DFT results

Formula	Symmetry	Case	Method	Remark	Result	expt.
RbCl	#221	(110) surface, 8.2 Å slab	HSE06@PBE	-	computed minimum direct band gap 5.447 eV	bulk RbCl (NaCl type, Fm-3m): band gap 8.2 eV
zincblende ZnSe	#216	(110) surface, 6.0 Å slab	DFT (r2SCAN)	-	ionization energy 5.94 eV	ionisation energy 6.82 eV ((110) face)
WSiC2	#160	(11-20) surface, 7.7 Å slab	PET-OMat-S (machine-learned potential)	-	E_surf 1.93 J m⁻²	-
TaNbN2	#44	(100) surface, 4.4 Å slab	DFT (PBEsol)	-	mean nearest-neighbour distance 2.094 Å; extent of the slab's atomic coordinates along the surface normal 2.795 Å; shortest nearest-neighbor distance 2.038 Å	-
wolframite-type ScTaO4	#13	(010) surface, 11.4 Å slab	DFT (PBE)	-	ionization energy 7.01 eV	-
Hf4CN3	R-3m	(11-20) surface, 4.8 Å film	revPBE	doubtful: it includes the strain energy of another functional's geometry	E_surf 3.02 J m⁻²	-
RbAlHf2S4O2	#65	-	SevenNet-l3i5+D3(BJ) (machine-learned potential)	-	G_VRH 43.17 GPa; Hill Young's modulus EH 112.0 GPa; ω_max(Γ) of the simulation cell 617.8 cm-1; isotropic Poisson ratio (VRH) 0.297; polycrystalline longitudinal sound velocity 5.408 km/s; shear sound speed (polycrystalline) 2.903 km/s	-
Ni2GeSi	#11	(010) surface, 8.5 Å slab	DFT (r2SCAN)	-	N(E) within ~0.2 eV of EF 0.384 states/eV per atom	-